Calculated properties

| crystal | space group | case | experiment | theory | remark | result |
|---|---|---|---|---|---|---|
| rhombohedral Ga2NSb | R3m | - | - | PBE | - | volume per atom 20 A^3/atom |
| rhombohedral Al2BaO6Sn | R32 | - | - | RPBE | - | computed minimum direct band gap 0.416 eV |
| InN | - | - | C12 104 GPa (298 K); InN (P63mc): C11 225 GPa (film, grazing-incidence inelastic x-ray scattering), C13 108 GPa (film, grazing-incidence inelastic x-ray scattering), C33 265 GPa (film, grazing-incidence inelastic x-ray scattering) | PBE | doubtful | G_Hill 51.94 GPa; Young's modulus E in the Hill approximation 136.3 GPa; C11 197.8 GPa; C12 93.91 GPa; C13 75.68 GPa; C33 204.8 GPa |
| tetragonal F2O5Pb3Tl2 | I4/mmm | - | - | PBEsol | without LO-TO splitting | top zone-centre optical mode 580 cm-1 |
| orthorhombic MoSe8W3 | Imm2 | - | - | r2SCAN+rVV10 | - | hole conductivity effective mass (directional harmonic mean) 0.812 m0 |
| MoS2 | - | isolated sheet, +3% uniaxial strain along the shortest lattice vector | - | PBE | - | conduction-band effective mass 0.43 m0 |
| zinc blende CHf | F-43m | +1.2% strain applied along the [111] axis | - | rev-vdW-DF2 | - | wavenumber of the lowest-lying optical phonon at the Brillouin zone centre (negative if imaginary) 548.2 cm-1 |
| Zn4TeSe2S | P-42m | - | - | PW91 | - | conduction-band effective mass 0.10 m0 |
| YZnGaO4 | R3m | -1.6% biaxial strain in the (10-10) plane | - | BLYP | - | conduction-band effective mass 0.38 m0 |
| rhombohedral CoMgO3 | R-3 | - | - | PBE | - | magnetic moment 0.2 Bohr magnetons per atom |
| cubic FePd | Pm-3m | - | - | PBE | not the ground state | mass density 9.507 g/cm3; average distance from each atom to its closest neighbor 2.640 angstrom; a-axis length 3.049 angstrom; average distance from the Pd site to its 8 nearest neighbors 2.640 angstrom |
| rhombohedral Na2NbO6Ta | R-3 | -2% strain applied along the [0001] axis | - | PET-MAD-S 1.6 (machine-learned potential) | - | volume per atom 12 A^3/atom |